Calculated properties

HSE06 run on Cd₂Hg₃Se₆Zn (Cm), under an applied pressure of 4 GPa finished: computed Eg = 0.8 eV
HISS run on Au₃Ca₂Ga₄Ni (P4̄m2), (100) in-plane biaxial strain of +2.4% finished: computed Eg = 0.0 eV
HSE06 run on In₂O₆Sr₃ (I4/mmm), (001) in-plane biaxial strain of -1.5% finished: computed Eg = 2.3 eV
HSE06 run on AlSc₂Si₂ (Immm) finished: computed Eg = 0.0 eV
LDA run on BPd₆Zn₂ (Fm3̄m) finished: computed Eg = 0.0 eV
GLLB-SC run on hafnium trisulphide (P2₁/m), +1% strain along [010], no Poisson relaxation finished: computed Eg = 2.1 eV; vs observed: unstrained HfS3 (ZrSe3 type, P21/m): optical gap 2.8 eV (optical absorption)
HSE06 run on PbSn4S5 (R-3m), +2.4% uniaxial strain along [0001] finished: computed Eg = 0.0 eV
HSE06 run on KMgCuSe2 (P2/c), on the lattice of KMgCuS2 finished: computed Eg = 3.0 eV
HSE06 run on AlLu₃O₆ (Cmc2₁) finished: computed Eg = 5.7 eV
TASK run on C₁₄H₈Se₂ (P2₁/c), (100) in-plane biaxial strain of +2% finished: computed Eg = 2.9 eV
r2SCAN+D4 run on Bi₄Se₃Te₃ (R3m) finished: computed Eg = 0.5 eV
HSEsol run on Ti3Co2Cu (P4/mmm) finished: computed Eg = 0.0 eV
mBEEF run on PSe₂TeY₄ (P2/m) finished: computed Eg = 0.0 eV
HSE06 run on β-trilithium tantalate, -3% axial strain in the [100] direction finished: computed Eg = 6.2 eV; vs observed: unstrained Li3TaO4 (C2/c): smallest direct gap 4.85 eV (diffuse reflectance)
r2SCAN0 run on Ca₃O₁₂Sr (C2) finished: computed Eg = 5.8 eV
revTPSS run on MgScTi4Ni6 (I4/mmm), -2.4% uniaxial strain along [110] finished: computed Eg = 0.0 eV
HSE06 run on hcp Fe (P63/mmc), +3% uniaxial strain along [1-100], other dimensions held finished: computed Eg = 0.0 eV; vs observed: unstrained Fe (Im-3m): band gap 0 eV (a metal, no gap)
rVV10 run on C₇H₇ClO₄ (P1̄), (010) in-plane biaxial strain of +1.5% finished: computed Eg = 2.6 eV
LDA+U run on KBiSn2O6 (R3) finished: computed Eg = 2.1 eV
rVV10 run on SiBi4Se7 (P-3m1) finished: computed Eg = 0.2 eV
r²SCAN run on Mg4IrPtAl2 (P-6m2), at 2 GPa finished: computed Eg = 0.0 eV
PBEsol+DMFT run on MnPd₆Ta (P4/mmm), under an applied pressure of 10 GPa finished: computed Eg = 0.0 eV
WC run on Nb6InSn (Pm-3) finished: computed Eg = 0.0 eV
r²SCAN run on C₄Hf₃NV₂ (R3m) finished: computed Eg = 0.0 eV